DFT results

Hg2SbI2 (P-1) by LDA → ΔHf -0.40 eV/atom
cubic AlAgPtW (F4̄3m) by HSE06 → ΔHf 0.31 eV/atom
Pt4AlGa3Ge4 (P-43m), -2% uniaxial strain along [001] by CHGNet 0.3.0 (machine-learned potential) (remark: without LO-TO splitting) → highest-frequency Γ mode without LO–TO splitting 166 cm⁻¹
CuBiZrS4 (Imma) by HSE06 → average electron effective mass 0.41 m_0
TaSi (P-6m2) by vdW-DF → ΔHf -0.14 eV/atom
tetragonal GaZn₃Sr (I4mm) by MACE-MPA-0 (machine-learned potential) → incompressibility 47 GPa
D022 TaPt3 (I4/mmm) by HISS → computed band gap 0.00 eV
cubic AlN (aluminum nitride) (F4̄3m), +1% isotropic strain within the (001) plane by HSE06 → computed smallest direct gap 5.421 eV; vs lab value: AlN (F-43m): smallest direct gap = 5.93 eV (film, spectroscopic ellipsometry)
orthorhombic Bi₃Sn₂Hf₄Sb₃ (Fmm2) by HSE03 → cell volume per atom 24.8 Å³ per atom
Al4CN2O (I-42m), at 12 GPa by optB88-vdW → cell volume per atom 10.5 Å³ per atom
monoclinic ordered MgMnS₁.₅Te₀.₅ (Pm) by HSE06 → computed smallest direct gap 2.177 eV, largest atomic spin magnetic moment 4.423 Bohr magnetons
tetragonal ordered Rb₀.₅K₀.₅LiSe (P4mm) by WC → cell volume per atom 25.1 Å³ per atom
tetragonal ZnPd₅P (P4/mmm) by vdW-DF3-opt1 → cell volume per atom 14.6 Å³ per atom
tetragonal ordered In₀.₅Al₀.₅Sb (P4̄m2), +2% (001) biaxial strain, out-of-plane dimension fixed by PBEsol+SOC (remark: doubtful: the gap is so narrow that the bands may be crossed or inverted) → computed smallest direct gap 0.038 eV
Cu3As2O8 (P-1) by vdW-DF-cx (remark: not the ground state) → magnetic moment 0.13 μB per atom
L12 trinickel silicide by r²SCAN-L → cell volume per atom 10.6 Å³ per atom
chalcopyrite magnesium silicon arsenide (I4̄2d) by SevenNet-l3i5+D3(BJ) (machine-learned potential) (remark: without LO-TO splitting) → highest-frequency Γ mode without LO–TO splitting 375 cm⁻¹
tetragonal ordered AuMg₀.₅Zn₀.₅As (P4̄m2) by GAM (remark: doubtful: it relaxed to a cell whose proportions differ from the given one's by over 8%) → ΔHf 0.17 eV/atom
tetragonal Y₃MgSi₂ (P4/mmm) by MS-B86bl → D(E) averaged from about 0.4 eV below to about 0.4 eV above EF 0.796 states/eV per atom
trigonal TiHf₂Se₃Te₃ (P3m1) by rVV10 → minimum optical phonon frequency ω_min at the Γ point (imaginary modes negative) 18.06 cm⁻¹
K2PbGeBr6 (R3), at 6 GPa by HSE06 → ρ 4.902 g cm⁻³, average nearest-neighbor distance 2.787 angstrom, minimum first-shell coordination distance d_min of Pb 2.835 angstrom, largest Pb–ligand distance in the first coordination shell 2.965 angstrom, volumetric strain -24.50 %
monoclinic Si (silicon) (P2₁/m) by HSE06 → computed band gap 0.83 eV; vs lab value: Si (diamond-type): band gap = 1.1 eV (indirect)
rhombohedral CdB₂PbO₆ (R3̄) by PBEsol → minimum optical phonon frequency ω_min at the Γ point (imaginary modes negative) 112.4 cm⁻¹, mean electronic dielectric constant ε∞ 4.642, directionally averaged long-wavelength refractive index 2.155, birefringence (ne − no) -0.276
orthorhombic CuPd₃ (Pmm2) by HSE06 → D(E) averaged from about 0.2 eV below to about 0.2 eV above EF 0.667 states/eV per atom, mean carrier speed at the Fermi energy 4.223 10⁵ m/s